DFT results

| Formula | Space group | expt. | Theory | Volume [Å³/atom] |
|---|---|---|---|---|
| ScAlIn$_2$O$_6$ | Cm | - | SCAN | 12 |
| ScAlO$_3$ | R3c | ScAlO3 (Pnma): volume = 9.30 Å³/atom (283 K, diffraction) | MACE-MPA-0 (machine-learned potential) | 10 |